Computed values

SrHfNb2O8 (space group P-3m1) by DD-r2SCANH → theoretical energy gap 7.33 eV
Ag$_3$Al (space group P6$_3$/mmc, no. 194) by SCAN → theoretical energy gap 0.00 eV
NaSrIrH6 (space group F-43m) by AM05+SOC → cell volume per atom 11.4 Å³/atom
2H beta-GaSe, uniaxial [1$\bar{1}$00] strain of +0.75% by PET-OMat-S+D3(BJ) (machine-learned potential) → cell volume per atom 24.7 Å³/atom; vs observed: unstrained GaSe (P63/mmc): volume 24.24 Å³/atom (diffraction)